Calculated properties

According to r2SCAN+D4, Li2C3O6(OH)2 (C2/m, monoclinic) has a net magnetization of 0.00 μB per atom.
Experiment gives CdAl2Se4 (I-4) a band gap of 3.08 eV (13 K, optical energy gap). At the HSE level, defect chalcopyrite CdAl2Se4 (I-4) shows a calculated E_gap of 3.08 eV.
According to HSE06+D3, Na2LiTeF (P4/mmm) has a calculated E_gap of 3.71 eV.
According to DD-r2SCANH with spin-orbit coupling, potassium selenide (K2Se3) (Cmc2_1, orthorhombic) has an excess of the smallest direct bandgap over the fundamental bandgap at the DD-r2SCANH level of 0.10 eV.
According to r²SCAN, cesium rhodium sulfide (CsRhS2) (R-3m, rhombohedral) has an electronic dielectric constant of 9.18, a lowest optical phonon frequency at Γ of 67 cm^-1 and a highest zone-centre phonon wavenumber with the longitudinal-optical (LO) correction of 320 cm^-1.
According to r2SCAN+rVV10, sodium aluminum iodide (NaAlI4) (I4_1/a, tetragonal) has a formation energy per atom of -0.97 eV per atom.
At the r2SCAN+rVV10 level, ScSiTe (P-6m2, hexagonal) shows a mass density of 4.71 g/cm3, an energy above the convex hull of competing phases of 258 meV per atom, a cohesion energy of 4.59 eV per atom and a total density of states (TDOS) at EF of 0.32 per eV per atom.
At the Boltzmann equation in PET-MAD, on a structure that the potential relaxed and DFT didn't level, F2N3P2Tl (Fdd2, orthorhombic) (temperature: 300) shows a ratio of coherences' conductivity κC to total lattice thermal conductivity at 300 K (Boltzmann equation, machine-learned force field) of 13 %, a proportion of heat-carrying phonon scattering due to 4-phonon interactions at 300 K (Peierls-Boltzmann equation, machine-learning force field) of 16 % and a MFP below which phonons contribute 50% of κ_lat at 300 K (ML potential, BTE) of 5.0 nm.
According to strained cells' stresses (r2SCAN+rVV10), SnSe2 (R-3m) (temperature: 300, bands: hse06, carriers: electrons, doping: 19) has a longitudinal modulus CL as entered in AMSET of 55 GPa.
According to r²SCAN, the Zr-Os-Bi compound Zr6OsBi2 (I4/mmm, tetragonal) has a mass density of 9.02 g/cm3, an energy above the convex hull of competing phases of 185 meV per atom, a cohesion energy of 5.46 eV per atom and a total density of states (TDOS) at EF of 0.73 per eV per atom.
According to r2SCAN, averaged at 300 K, magnesium manganese arsenide (MgMn2As2) (P-3m1, trigonal) has an avg. mh* of 0.68 m₀.
At the r2SCAN, from the optical spectrum level, F6I2Mo (Fmm2, orthorhombic) shows a free-carrier plasma frequency ωp of 2.97 eV.
According to r2SCAN+rVV10, Ni4Bi13I6 (Immm) has a net magnetization of 0.00 μB per atom.
According to r²SCAN, Cd2Ge3O8 (C2/m) has a volume per atom of 11.4 Å³/atom.
At the r²SCAN level, B2BrK3O10Si3 (C2, monoclinic) shows a mass density of 2.84 g/cm3, an energy above the convex hull of competing phases of 31 meV per atom and a cohesion energy of 5.78 eV per atom.
At the HSE level, tetragonal PbTiO3 (P4mm) shows a net magnetization of 0.00 μB per atom.